Computed values

vdW-DF3-opt2 gives LaCu2 (space group P6/mmm) a formation energy of -0.24 eV/atom.
DFT (LDA) gives NbMn2 (space group P6_3/mmc) a formation energy of -0.14 eV/atom. Experiment gives it a formation enthalpy of -45.2 kJ/mol (at 298 K, by drop calorimetry).
rev-vdW-DF2 predicts that antifluorite potassium telluride has a formation energy of -1.04 eV/atom.
PBE+D3 predicts that MnPd (space group Pm-3m) has a formation energy of -0.27 eV/atom.